C$_2$H$_{12}$F$_6$N$_6$Ti (No. 12) (under 2 GPa pressure) was studied in HSE06+D3(BJ), where its calculated E$_g$^dir equals 4.274 eV.

Mg$_2$Y$_2$O$_5$ (No. 194) (at the lattice parameters of Mg$_2$Sc$_2$O$_5$) was studied in mTASK, where its calculated E$_g$^dir equals 5.375 eV.

Ga3AlPAs3 (P3m1) (+1% biaxial strain in the (10-10) plane) was studied in DFT-PBEsol, where its calculated E$_g$^dir equals 0.740 eV.

Within hybrid DFT (HSE06), 21R-SiC (under +2.25% shear between [1$\bar{1}$00] and [11$\bar{2}$0]) is found to have a calculated E$_g$^dir of 3.918 eV. Experimentally, unstrained SiC (3C, F-43m) has a smallest direct gap of 6.0 eV (298 K).

Within HSE06+D3, SbN$_9$ (No. 148) is found to have a calculated E$_g$^dir of 3.932 eV.

COTe (No. 160) was studied in HSE06+D3, where its calculated E$_g$^dir equals 4.149 eV.

Within evGW0@r2SCAN, MgIn$_2$Se$_2$Te$_2$ (No. 5) (-3.6% (001) biaxial strain, out-of-plane dimension fixed) is found to have a calculated E$_g$^dir of 2.203 eV.

CdClI (No. 11) (uniaxially strained by +2.4% along [001]) was studied in HSE12, where its calculated E$_g$^dir equals 3.719 eV.

Within hybrid DFT (HSE06), Sr$_5$N$_2$Se$_2$ (No. 12) (under 2 GPa pressure) is found to have a calculated E$_g$^dir of 1.814 eV and a m$_h$* (harmonic average over directions) of 1.365 mₑ.

Within DFT (r2SCAN), Ba$_3$SrNi$_4$O$_8$ (No. 44) (uniaxially strained by +0.5% along [001]) is found to have a calculated E$_g$^dir of 0.787 eV.

Within DSH, TlNbO$_4$ (No. 13) (at the lattice parameters of InNbO$_4$) is found to have a calculated E$_g$^dir of 4.618 eV.

Within hybrid DFT (HSE06), Y3CuO6 (P-1) is found to have a calculated E$_g$^dir of 2.465 eV.

In3Al2Sb3As2 (Cm) (at 1 GPa) was studied in hybrid DFT (HSE06), where its calculated E$_g$^dir equals 0.913 eV.

Cs$_2$ZnI$_4$ (No. 11) (at the lattice parameters of Cs$_2$CdI$_4$) was studied in DFT-PBEsol, where its calculated E$_g$^dir equals 3.165 eV.

In5AlP6 (Pm) (+2.25% biaxial strain in the (010) plane) was studied in hybrid DFT (HSE06), where its calculated E$_g$^dir equals 1.372 eV, its m$_h$* (harmonic average over directions) equals 0.211 mₑ, its strain energy equals 10.89 meV atom⁻¹ and its mean in-plane stress (negative in compression) equals 3.121 GPa.

C$_4$H$_5$NO$_3$ (No. 19) (under 1 GPa pressure) was studied in MS1, where its calculated E$_g$^dir equals 4.734 eV.

LiLa$_2$O$_3$H (No. 71) (under +4.5% shear between [100] and [010]) was studied in DFT (r2SCAN), where its calculated E$_g$^dir equals 3.151 eV.

SrCaMg$_4$O$_6$ (No. 12) (+1.5% (001) biaxial strain, out-of-plane dimension fixed) was studied in hybrid DFT (HSE06), where its calculated E$_g$^dir equals 4.812 eV, its strain energy equals 4.900 meV atom⁻¹ and its mean in-plane stress (negative in compression) equals 4.604 GPa.

CuAlS$_2$ (No. 84) was studied in hybrid DFT (HSE06), where its calculated E$_g$^dir equals 4.511 eV, its elastic stiffness constant C$_{44}$ equals 3.30 GPa, its Poisson's ratio ν$_H$ in the Hill approximation equals -0.208, its longitudinal acoustic velocity (polycrystalline average) equals 2.066 km s⁻¹, its v$_t$ (polycrystal) equals 1.581 km s⁻¹ and its Debye temperature from elastic constants equals 170.5 K. In experiments on CuAlS2 (I-42d), the band gap is 3.58 eV (single crystal, A exciton series limit, low temperature, exciton reflectivity).

Sr2GeO4 (I4/mmm) was studied in hybrid DFT (HSE06), where its calculated E$_g$^dir equals 4.952 eV and its median photon energy of the optical transitions equals 11.35 eV.

Within mBJ, YGeTaO$_6$ (No. 102) (at the lattice parameters of ScGeTaO$_6$) is found to have a calculated E$_g$^dir of 4.379 eV.

C$_4$H$_{10}$ (No. 14) (-3.6% (001) biaxial strain, out-of-plane dimension fixed) was studied in MGGAC, where its calculated E$_g$^dir equals 8.193 eV.

Within mTASK, SnF4 (C2/c) (at 1 GPa) is found to have a calculated E$_g$^dir of 5.604 eV.

KBrI6 (R-3m) was studied in hybrid DFT (HSE06), where its calculated E$_g$^dir equals 2.144 eV and its m$_h$* (harmonic average over directions) equals 1.661 mₑ.

Within DFT (LDA), Pb$_3$CdSe$_2$Te$_2$ (No. 166) (under biaxial strain of +0.75% in the (11$\bar{2}$0) plane) is found to have a calculated E$_g$^dir of 0.777 eV.

BN (No. 136) was studied in DFT-PBEsol, where its calculated E$_g$^dir equals 5.703 eV. Experimentally, BN (hexagonal (h-BN), P63/mmc) has a smallest direct gap of 6.4 eV (film, 300 K, photocurrent spectroscopy).

CaGe$_4$O$_9$ (No. 5) (+1% (010) biaxial strain, out-of-plane dimension fixed) was studied in GW (G0W0 from r2SCAN), where its calculated E$_g$^dir equals 5.630 eV.

Within RS-DDH+SOC, C$_6$H$_{12}$Te$_2$ (No. 2) is found to have a calculated E$_g$^dir of 2.991 eV.

Within r2SCAN0, Rb$_2$HfCl$_4$Br$_2$ (No. 12) (at the lattice parameters of Cs$_2$HfCl$_4$Br$_2$) is found to have a calculated E$_g$^dir of 6.116 eV.

MgCd$_6$ZnS$_8$ (No. 111) was studied in DFT (r2SCAN), where its calculated E$_g$^dir equals 1.919 eV.

Within HISS, 2H-MoTe$_2$ (under biaxial strain of -0.75% in the (11$\bar{2}$0) plane) is found to have a calculated E$_g$^dir of 1.438 eV and a m$_h$* (harmonic average over directions) of 1.081 mₑ. In the lab, MoTe2 (P63/mmc) shows a smallest direct gap of 1.06 eV (roughly, as the A exciton's energy, at an unstated temperature, by spectroscopic ellipsometry, on exfoliated multilayer flakes).

W$_3$MoO$_{12}$ (No. 25) (under biaxial strain of +1% in the (010) plane) was studied in HSE06@PBE, where its calculated E$_g$^dir equals 1.986 eV.